Computed values

MS-PBEl run on hexagonal SnSiCo₆Ge₄ in #191 (remark: doubtful: it includes the strain energy of another functional's geometry) finished: enthalpy of formation = -0.2 eV atom⁻¹
GGA-PBEsol run on B2 CuPd finished: average volume per atom = 13 Å³ per atom [measured: volume 13.34 Å³/atom (diffraction)]
r²SCAN run on BaMoF6 in R-3 finished: magnetization M = 0.2 μB/atom
r²SCAN run on rhombohedral Zn₅Pb₂S₅Se₂ in #160 finished: average volume per atom = 24 Å³ per atom
evGW0@PBEsol run on monoclinic ZrCaSi₂O₇ in #5 finished: calculated E_g^dir = 7.749 eV
LDA run on orthorhombic Al₄Ru₅Ti₃ in #25 finished: N(E) within ~0.4 eV of E_F = 0.502 states/eV per atom
rev-vdW-DF2 run on Ga4S4SeTe in C2/m finished: N(E) within ~0.2 eV of E_F = 0.426 states/eV per atom
GGA-PBEsol run on orthorhombic Ga₃Ba₄Ge in #25 finished: enthalpy of formation = -0.4 eV atom⁻¹
GGA-PBEsol run on cubic silver gallium ditelluride in #216 finished: enthalpy of formation = -0.1 eV atom⁻¹ [measured: AgGaTe2 (I-42d): formation enthalpy -0.3099 eV/atom (298 K, EMF)]
N12 run on orthorhombic SnSc₅ZrIn in #38 (remark: doubtful: it includes the strain energy of another functional's geometry) finished: enthalpy of formation = -0.4 eV atom⁻¹
LDA run on Pb2Cd2SSe3 in Cm, on the lattice of Pb2Zn2SSe3 (remark: doubtful: the gap is so narrow that the bands may be crossed or inverted) finished: calculated E_g^dir = 0.904 eV
HSE06+D3 run on cubic tetrachlorosilane in #217, pressurized to 0.5 GPa finished: cell parameter a = 6.888 Å, ρ = 1.727 g cm⁻³, mean nearest-neighbour distance = 2.013 Å, minimum distance from Cl to its nearest neighbors = 2.013 Å, d_max from Cl to its first coordination shell = 2.013 Å, volumetric change = -10.91 % [measured: SiCl4 (phase not stated) at ambient pressure: density 1.9 g/cm³ (solid)]
GGA-PBEsol run on CsRbRuCl4Br2 in I-4m2 finished: magnetization M = 0.2 μB/atom
LAK run on SrRu2Se6 in P-31m finished: N(E) within ~0.2 eV of E_F = 0.254 states/eV per atom
HISS+SOC run on orthorhombic Hg₄PbSeTe₄ in #44 finished: calculated band gap E_g = 1.1 eV
AM05 run on tetragonal Pt₅Os₄ in #139 (remark: doubtful: it includes the strain energy of another functional's geometry) finished: enthalpy of formation = 0.1 eV atom⁻¹
r²SCAN run on MgCd2ZnTe4 in P-42m finished: average volume per atom = 33 Å³ per atom
MACE-MPA-0 (machine-learned potential) run on trigonal Cu₃Ag₄Co in #156, (101̄0) biaxial strain, ε = +0.75% finished: energy difference ΔE with respect to the unstrained lattice = 0.776 meV/atom, average in-plane stress (σ_xx + σ_yy)/2 (tensile > 0) = 1.085 GPa
GGA-PBEsol run on rhombohedral Al₃CoW₂ in #166, (0001) biaxial strain, ε = +1.5% finished: average volume per atom = 14 Å³ per atom
EAM (force field) run on tetragonal Fe₃Pt₄Co in #139 (remark: not the ground state) finished: Debye temperature from elastic constants = 273.3 K
MACE-MPA-0 (machine-learned potential) run on orthorhombic IrW in #65, shear strain of +4.5% between the [001] and [100] directions finished: energy difference ΔE with respect to the unstrained lattice = 15.79 meV/atom, shear stress τ = 7.235 GPa
r²SCAN run on tetragonal NiRb₂H₄ in #139 finished: enthalpy of formation = -0.2 eV atom⁻¹
GGA-PBEsol run on MgMnSe2 in P-4m2, +2% biaxial strain in the (001) plane finished: average in-plane stress (σ_xx + σ_yy)/2 (tensile > 0) = 0.752 GPa
MACE-MPA-0 (machine-learned potential) run on tetragonal ordered AgIn₀.₅Ga₀.₅S₂ in #121 finished: enthalpy of formation = -0.5 eV atom⁻¹
TASK run on AgAl2S3I in Cm (remark: doubtful) finished: m_h* (harmonic average over directions) = 1.111 m₀
LDA run on KNa2YCl6 in R3 finished: average electron effective mass = 4.20 m₀
rVV10 run on monoclinic Pb₂SbTe₂Se in #6 (remark: without LO-TO splitting) finished: highest Γ-point phonon frequency = 161 1/cm
optPBE-vdW run on orthorhombic Pd₅Re in #65, (001) biaxial strain, ε = -2.4% finished: N(E) within ~0.2 eV of E_F = 1.046 states/eV per atom, energy difference ΔE with respect to the unstrained lattice = 15.56 meV/atom, average in-plane stress (σ_xx + σ_yy)/2 (tensile > 0) = -6.955 GPa
SevenNet-0 (machine-learned potential) run on hexagonal MnCo₃ in #187 finished: elastic modulus C44 = 83.25 GPa, Poisson's ratio (Hill) = 0.303, polycrystalline P-wave velocity = 6.002 km s⁻¹, aggregate shear-wave velocity V_S = 3.190 km s⁻¹, Debye temperature from elastic constants = 486.9 K
GGA-PBEsol run on rhombohedral Na₃LaS₃ in #148 (remark: without LO-TO splitting) finished: highest Γ-point phonon frequency = 283 1/cm
r²SCAN run on tetragonal Ga₈W in #139 finished: ρ = 8.324 g cm⁻³, mean nearest-neighbour distance = 2.742 Å, cell parameter a = 9.022 Å, c-axis lattice parameter = 3.635 Å, mean Ga-site bond distance (CN = 12) = 2.877 Å
GGA-PBEsol run on monoclinic FeNbO4 in P2/c, -2% biaxial strain in the (001) plane finished: magnetization M = 0.8 μB/atom